HSE06 run on InAlP2 (Pmc21) finished: calculated least direct gap = 2.42 eV, calculated band gap with spin-orbit coupling = 2.18 eV; vs experiment: Al0.5In0.5P (alloy, F-43m): smallest direct gap 2.61 eV (film, 6e+17 carriers per cm³, p-type cladding layer in laser structure, photoreflectance), smallest direct gap 2.69 eV (film, 5 K)
r2SCAN run on Lu7GeNb7WO32 (P1) finished: formation energy = -3.22 eV/atom